Calculations on Zn$_2$HgMgTe$_4$ in Amm2, orthorhombic (+2% equibiaxial strain in (010)) with MN12-SX yield a calculated E$_g$^dir of 1.149 eV. With DFT-PBEsol, we obtain for ZrPd2Ge3 in I4/mmm an enthalpy of formation of -0.50 eV atom⁻¹. With PET-MAD-S 1.6 (machine-learned potential), we obtain for AlScY$_2$N$_4$ in C2/m, monoclinic (+2% [010] uniaxial strain, lateral dimensions fixed) a strain energy of 5.108 meV per atom and an applied uniaxial stress (σ > 0 for tension) of 6.472 GPa. Calculations on MoV$_2$O$_6$ in P$\bar{3}$1m, trigonal (+3.6% equibiaxial strain in (0001)) with DFT (LDA) yield a magnetic moment of 0.41 Bohr magnetons per atom. With HSE12s, we obtain for ZnAu$_2$Sc in Fm$\bar{3}$m, cubic an average DOS within approximately ±0.2 eV of the Fermi level of 0.405 states/eV per atom and a mean Fermi speed of 9.094 10⁵ m/s. With DFT-PBEsol, we obtain for Li2AgAsSeS3 in Cm (+2.4% biaxial strain in the (100) plane) a calculated E$_g$^dir of 1.300 eV. Calculations on InAlWSe6 in P-31c with PET-MAD-S 1.6 (machine-learned potential) yield a mean atomic volume of 23.3 Å³/atom. Calculations on Mn$_2$PbCl$_6$ in P$\bar{3}$1m, trigonal (uniaxially strained by -2% along [0001]) with DFT (LDA) yield a magnetic moment of 1.11 Bohr magnetons per atom. Calculations on CuTlSe in P4/nmm, tetragonal with BEEF-vdW yield an enthalpy of formation of -0.25 eV atom⁻¹. As measured, it has a formation enthalpy of -80.5 kJ/mol, or -0.278 eV/atom (298 K, EMF). With PET-OMat-S (machine-learned potential), we obtain for WHfO$_4$ in C2/m, monoclinic a lowest ω$_{opt}$(Γ) (< 0 if imaginary) of 73.28 1/cm. Calculations on CaSrZr2O6 in I-42m (at 4 GPa) with optB88-vdW yield a mean atomic volume of 13.3 Å³/atom. With r2SCAN+D3(BJ), we obtain for BS in P$\bar{3}$m1, trigonal (remark: doubtful: two programs disagree under rev-vdW-DF2) a lattice constant c of 6.870 Å. Calculations on NiPtCo$_4$ in Pmm2, orthorhombic with SevenNet-0 (machine-learned potential) (remark: without LO-TO splitting) yield a highest-frequency Γ mode without LO–TO splitting of 242 1/cm. Calculations on NaAg3VTe4 in P-43m with DFT-r2SCAN yield an average DOS within approximately ±0.2 eV of the Fermi level of 0.343 states/eV per atom, an electron spin polarization in an energy window around E$_F$ of 93.25 % and a maximum local spin moment of 1.537 Bohr magnetons. Calculations on Ba2CuO2Cl2 in I4/mmm with GAM yield an average DOS within approximately ±0.2 eV of the Fermi level of 0.135 states/eV per atom. Calculations on GaInS$_3$ in P6$_1$, hexagonal (uniaxially strained by -3% along [0001]) with WC yield a m$_e$* of 0.23 m₀. With DFT-r2SCAN, we obtain for CsMnVF6 in P-31m a mass density of 3.522 g cm⁻³, a nearest-neighbor distance averaged over all atoms of 2.117 Å, an a of 5.481 Å and a lattice constant c of 12.79 Å. With DFT-r2SCAN, we obtain for Ni$_8$PtPdCo$_2$ in C2/m, monoclinic a calculated VBM–CBM gap of 0.00 eV. With SOGGA, we obtain for InRh$_2$Fe in Pm$\bar{3}$m, cubic a magnetic moment of 1.05 Bohr magnetons per atom. With WC, we obtain for IrPd2 in I4/mmm (at 4 GPa) an average DOS within approximately ±0.2 eV of the Fermi level of 1.757 states/eV per atom and a mean Fermi speed of 3.240 10⁵ m/s. With B3PW91, we obtain for rhombohedral NbKO$_3$ (-1% equibiaxial strain in (10$\bar{1}$0)) a calculated E$_g$^dir of 4.398 eV. With DFT-HSE06, we obtain for Al$_2$SrBaF$_{10}$ in C2, monoclinic a calculated VBM–CBM gap of 9.11 eV. Calculations on Bi$_2$Si$_3$O$_9$ in P6$_3$/m, hexagonal (+0.75% equibiaxial strain in (10$\bar{1}$0)) with DFT-r2SCAN yield a lattice constant c of 9.587 Å, a mass density of 5.506 g cm⁻³, a nearest-neighbor distance averaged over all atoms of 1.696 Å, a shortest Bi–neighbor distance in the first coordination shell of 2.153 Å, a longest Bi–neighbour distance in the first coordination sphere of 2.160 Å and an ε$_{zz}$ (z normal to the (10$\bar{1}$0) plane) of -0.272 %. Calculations on ZnPd$_3$O$_6$ in Cmmm, orthorhombic (uniaxially strained by -1.5% along [010]) with DFT-r2SCAN yield a photon energy at which the absorption coefficient reaches 10 μm⁻¹ of 1.504 eV, a reflectance (589 nm) of 44.80 %, a refractive index at 589 nm of 4.041, an extinction coefficient at 589 nm of 1.968, a refractive index at 193 nm of 1.516 and an extinction coefficient at 193 nm of 1.594. Calculations on VAu2 in Cmcm (-4.5% uniaxial strain along [100]) with DFT-PBEsol yield an average DOS within approximately ±0.4 eV of the Fermi level of 0.916 states/eV per atom, a maximum local spin moment of 1.792 Bohr magnetons, a strain energy of 22.15 meV per atom and an applied uniaxial stress (σ > 0 for tension) of -11.74 GPa. With DFT-r2SCAN, we obtain for In2Al10AsP7Sb4 in Cm a mass density of 3.628 g cm⁻³, a nearest-neighbor distance averaged over all atoms of 2.461 Å, an a of 41.08 Å, a b lattice parameter of 4.091 Å, a lattice constant c of 7.067 Å and a lattice angle β of the conventional cell of 99.90 °. Calculations on LaO2 in Fm-3m with rSCAN yield an enthalpy of formation of -2.87 eV atom⁻¹. With rev-vdW-DF2, we obtain for WMo2Se6 in P-6m2 a calculated E$_g$^dir of 1.315 eV. With GFN1-xTB (tight binding), we obtain for AlGa$_3$P$_2$SbAs in P1, triclinic (under an applied pressure of 1 GPa) a mean atomic volume of 23.3 Å³/atom. Calculations on CH$_4$N$_2$Te in P2$_1$2$_1$2, orthorhombic (under an applied pressure of 0.5 GPa) with DFT (LDA) yield a m$_e$* of 1.34 m₀. Calculations on YSeF in P63/mmc with DFT-r2SCAN yield a mean atomic volume of 21.4 Å³/atom. Experimentally, YSeF (Pnma) has a volume of 21.28 Å³/atom (diffraction). With OFR2, we obtain for NbScP$_2$ in P4/mmm, tetragonal an enthalpy of formation of -1.13 eV atom⁻¹.